Computed values

## Br1 F3 I4 (space group Imm2)
r2SCAN+D3(BJ) results
density: 4.317 g/cm³
mean distance to the nearest neighbour: 2.224 Å
lattice constant a: 7.205 Å
lattice constant b: 15.63 Å
lattice constant c: 4.404 Å
mean distance from Br to its 2 nearest neighbours: 2.611 Å

## InGeBiS (space group P3m1)
r2SCAN+D3(BJ) results
density: 6.155 g/cm³
mean distance to the nearest neighbour: 2.618 Å
lattice constant a: 4.097 Å
lattice constant c: 7.954 Å
mean distance from the Bi site to its 3 nearest neighbours: 2.704 Å

## MgHg3SeSTe2 (space group Pm)
r²SCAN results
density: 6.681 g/cm³
mean distance to the nearest neighbour: 2.637 Å
lattice constant a: 7.621 Å
lattice constant b: 4.465 Å
lattice constant c: 7.647 Å
β of the conventional cell: 108.6 °

## Ag1 Se1 Te1 Y1 (space group Cmm2)
r²SCAN results
density: 6.175 g/cm³
mean distance to the nearest neighbour: 2.830 Å
lattice constant a: 9.458 Å
lattice constant b: 10.37 Å
lattice constant c: 4.423 Å
mean distance from Se to its 5 nearest neighbours: 2.863 Å

## Ca5 O1 Sb2 Te1 (space group P4/mmm)
r²SCAN results
density: 3.966 g/cm³
mean distance to the nearest neighbour: 2.791 Å
lattice constant a: 4.656 Å
lattice constant c: 11.34 Å
mean distance from the Ca site to its first shell of neighbours: 2.897 Å

## silver copper bromide (AgCuBr₆) (space group P312)
r²SCAN results
remark: doubtful
density: 5.283 g/cm³

## KCd2InTeSe3 (space group Cm)
r²SCAN results
density: 4.736 g/cm³
mean distance to the nearest neighbour: 2.698 Å
lattice constant a: 9.158 Å
lattice constant b: 9.918 Å
lattice constant c: 7.138 Å
β of the conventional cell: 126.5 °

## barium yttrium oxide (Ba₂YO₄) (space group I4/mmm)
r²SCAN results
density: 5.502 g/cm³
mean distance to the nearest neighbour: 2.306 Å
lattice constant a: 4.386 Å
lattice constant c: 13.42 Å
mean distance from the Y site to its 6 nearest neighbours: 2.217 Å

## titanium niobium tin carbide (TiNbSnC) (space group P3̄m1)
r²SCAN results
density: 7.316 g/cm³
mean distance to the nearest neighbour: 2.367 Å
lattice constant a: 3.211 Å
lattice constant c: 13.80 Å
mean distance from the Sn site to its 12 nearest neighbours: 3.090 Å

## tantalum palladium ruthenium silicide (Ta₂Pd₅RuSi₄) (space group I4/mmm)
r²SCAN results
density: 10.71 g/cm³
mean distance to the nearest neighbour: 2.575 Å
lattice constant a: 4.108 Å
lattice constant c: 20.35 Å
mean distance from Ru to its 13 nearest neighbours: 2.706 Å
mean distance from Pd to its 13 nearest neighbours: 2.786 Å

## intermetallic CuAl₅ (space group P2/m)
r²SCAN results
density: 3.644 g/cm³
mean distance to the nearest neighbour: 2.714 Å
lattice constant a: 4.770 Å
lattice constant b: 2.784 Å
lattice constant c: 6.811 Å
β of the conventional cell: 90.90 °

## SrAgCuGe2 (space group I-4m2)
r²SCAN results
density: 6.707 g/cm³
mean distance to the nearest neighbour: 2.703 Å
lattice constant a: 4.368 Å
lattice constant c: 10.49 Å
mean distance from the Ag site to its 4 nearest neighbours: 2.576 Å

## strontium aluminum gallium sulfide (SrAl₂Ga₂S₇) (space group P1̄)
HSE06 results
density: 2.842 g/cm³
mean distance to the nearest neighbour: 2.300 Å
lattice constant a: 6.828 Å
lattice constant b: 9.898 Å
lattice constant c: 9.899 Å
mean distance from Ga to its 4 nearest neighbours: 2.283 Å

## thallium tin lead telluride (Tl₂SnPbTe₃) (space group Cm)
r²SCAN results
density: 7.340 g/cm³
mean distance to the nearest neighbour: 3.057 Å
lattice constant a: 15.29 Å
lattice constant b: 4.610 Å
lattice constant c: 7.176 Å
β of the conventional cell: 91.98 °

## H2 Hf1 Te1 (space group R3m)
GGA-PBEsol results
density: 9.475 g/cm³
mean distance to the nearest neighbour: 2.237 Å
lattice constant a: 3.555 Å
lattice constant c: 14.80 Å
mean distance from the Te site to its 14 nearest neighbours: 3.042 Å

## CaZrSiGeO7 (space group P1)
r²SCAN results
density: 4.006 g/cm³
mean distance to the nearest neighbour: 1.765 Å
lattice constant a: 4.784 Å
lattice constant b: 5.584 Å
lattice constant c: 5.591 Å
mean distance from Si to its 4 nearest neighbours: 1.634 Å

## intermetallic Lu₅Co₄Cu (space group P4/mmm)
r²SCAN results
density: 10.92 g/cm³
mean distance to the nearest neighbour: 2.829 Å
lattice constant a: 3.300 Å
lattice constant c: 16.40 Å
mean distance from the Lu site to its first shell of neighbours: 2.939 Å

## Al2 Ga1 In1 P3 Sb1 (space group Cm)
HSE06 results
density: 3.984 g/cm³
mean distance to the nearest neighbour: 2.422 Å
lattice constant a: 13.38 Å
lattice constant b: 4.060 Å
lattice constant c: 7.058 Å
β of the conventional cell: 99.86 °

## Au4 Br3 I1 Se4 (space group P1)
r²SCAN results
density: 6.811 g/cm³
mean distance to the nearest neighbour: 2.451 Å
lattice constant a: 6.139 Å
lattice constant b: 7.632 Å
lattice constant c: 8.083 Å
mean distance from the I site to its first shell of neighbours: 2.623 Å

## Pt2 S3 Se2 Ta1 Te1 (space group Cm)
r2SCAN+D3(BJ) results
density: 8.250 g/cm³
mean distance to the nearest neighbour: 2.439 Å
lattice constant a: 13.18 Å
lattice constant b: 3.563 Å
lattice constant c: 8.450 Å
β of the conventional cell: 104.9 °

## S4 Sc4 Se1 Te1 (space group Imm2)
r²SCAN results
density: 2.675 g/cm³
mean distance to the nearest neighbour: 2.500 Å
lattice constant a: 7.347 Å
lattice constant b: 7.457 Å
lattice constant c: 11.66 Å
mean distance from the Sc site to its 4 nearest neighbours: 2.513 Å

## beryllium cadmium sulfide (BeCd₂S₃) (space group P3m1)
r²SCAN results
density: 4.238 g/cm³
mean distance to the nearest neighbour: 2.320 Å
lattice constant a: 3.895 Å
lattice constant c: 19.68 Å
mean distance from the S site to its first shell of neighbours: 2.395 Å

## ordered Zn₀.₅Cd₀.₅Te (space group P4̄m2), 4 + 4 superlattice
r²SCAN results
density: 5.654 g/cm³
mean distance to the nearest neighbour: 2.735 Å
lattice constant a: 4.464 Å
lattice constant c: 25.53 Å
mean distance from Cd to its 4 nearest neighbours: 2.818 Å
mean distance from Zn to its 4 nearest neighbours: 2.673 Å

## magnesium cadmium oxide (Mg₂CdO₃) (space group Immm)
r²SCAN results
density: 5.399 g/cm³
mean distance to the nearest neighbour: 2.110 Å
lattice constant a: 3.080 Å
lattice constant b: 4.450 Å
lattice constant c: 9.381 Å
mean distance from the Mg site to its 6 nearest neighbours: 2.165 Å

## intermetallic TaGa (space group Cmmm)
r²SCAN results
density: 12.76 g/cm³
mean distance to the nearest neighbour: 2.761 Å
lattice constant a: 3.633 Å
lattice constant b: 4.320 Å
lattice constant c: 4.158 Å
mean distance from the Ga site to its 12 nearest neighbours: 2.860 Å

## Sn4HgSeTe4 (space group R3m)
r²SCAN results
density: 6.861 g/cm³
mean distance to the nearest neighbour: 3.038 Å
lattice constant a: 4.441 Å
lattice constant c: 53.76 Å
mean distance from the Hg site to its 6 nearest neighbours: 3.064 Å

## La1 N1 S2 Sc2 (space group P3̄m1)
r²SCAN results
density: 4.859 g/cm³
mean distance to the nearest neighbour: 2.526 Å
lattice constant a: 3.522 Å
lattice constant c: 9.764 Å
mean distance from the S site to its 3 nearest neighbours: 2.576 Å

## intermetallic V₆CuPd (space group Pm3̄)
r²SCAN results
density: 7.455 g/cm³
mean distance to the nearest neighbour: 2.417 Å
lattice constant a: 4.732 Å
mean distance from the Cu site to its 12 nearest neighbours: 2.640 Å

## antiperovskite Lu₃InN
r²SCAN results
density: 10.75 g/cm³
mean distance to the nearest neighbour: 2.521 Å
lattice constant a: 4.656 Å
mean distance from the Lu site to its 2 nearest neighbours: 2.328 Å
measured: a = 4.672 Å (diffraction)

## lead iridium bismuth oxide (Pb₂IrBiO₆) (space group R3̄)
GGA-PBEsol results
density: 10.57 g/cm³
mean distance to the nearest neighbour: 2.112 Å
lattice constant a: 6.036 Å
lattice constant c: 13.62 Å
mean distance from the Pb site to its 12 nearest neighbours: 2.942 Å

## Pd4PtAg4 (space group I4/mmm)
r²SCAN results
density: 12.23 g/cm³
mean distance to the nearest neighbour: 2.795 Å
lattice constant a: 8.544 Å
lattice constant c: 3.913 Å
mean distance from Pd to its 12 nearest neighbours: 2.817 Å
mean distance from Pt to its 12 nearest neighbours: 2.804 Å

## zinc gallium lead nitride (ZnGa₂PbN₄) (space group Pmm2)
r²SCAN results
density: 7.504 g/cm³
mean distance to the nearest neighbour: 1.984 Å
lattice constant a: 3.321 Å
lattice constant b: 6.632 Å
lattice constant c: 4.702 Å
mean distance from the Pb site to its 4 nearest neighbours: 2.174 Å